Simulation summary

Formula, Space group, System, Method, Remark, CBM depth below vacuum [eV], measured
(11-20)-oriented MnZn4Se5 surface, R3m, slab thickness = 6.1 Å, AM05, -, 4.32, -
Al2Ga2Te2SeS, -, sheet, LDA, doubtful, 4.09, -
(110)-oriented Cd3Se2Te surface, Cmc2_1, slab thickness = 4.3 Å, r2SCAN, -, 3.48, -
(11-20)-oriented Cu2InScO4 surface, P-3m1, slab thickness = 6.5 Å, HSE06, -, 3.30, -
(010)-oriented HfZrO4 surface, P2_1/m, slab thickness = 5.4 Å, PBE, -, 2.47, -
(100)-oriented alpha-CdSO4 surface, -, slab thickness = 16.3 Å, PBEsol, -, 4.68, -
(0001)-oriented SiSn surface, P-6m2, "slab thickness 13.9 Å, H-passivated", HSE06@PBE, -, 3.79, -
monoclinic InSe, C2/m, "2D sheet, 2-layer", PBE+D3(BJ), -, 3.96, "InSe (layered, R3m): electron affinity 4.45 eV (few layers)"